First-principles data

Compound, Space group, System, Functional, Remark, Calculated widest gap near the Fermi level [eV], Calculated gap between filled and empty levels [eV], experiment
epsilon-InSe, "P-6m2, No. 187", "Y_In (site 1 of 2), Y doping level: 25%", HSE06+D3, "doubtful: the cells may differ in a second way, such as a distortion that only some of them made, so their differences needn't come from the stated change", 1.208, 1.208, "undoped InSe (P-6m2): band gap = 1.31 eV (4 K, near-band-edge photoluminescence peak)"